DFT results

- wurtzite BP, (11-20) biaxial strain, ε = +2.4%: GFN1-xTB (tight binding) hole mass (harmonic mean over directions) 0.289 m_e, energy relative to the unstrained cell 16.95 meV/atom, mean in-plane stress, positive in tension 9.057 GPa
- NaCl-type CaTe: PBEsol bulk modulus 41 GPa; vs experiment: bulk modulus = 41.8 GPa (high-pressure X-ray diffraction)
- c-BN, (110) biaxial strain, ε = +1%: PET-OMat-S (machine-learned potential) mean lattice thermal conductivity at 300 K 671.2 W/(m K), mean lattice thermal conductivity at 300 K with a single isotope of each element 1395 W/(m K); vs experiment: unstrained BN (F-43m): thermal conductivity = 760 W/(m K) (300 K)
- NiAl2 (P-3m1): PBEsol lattice constant a 2.779 Å, lattice constant c 6.055 Å, density 4.619 g/cm³, mean distance to the nearest neighbour 2.451 Å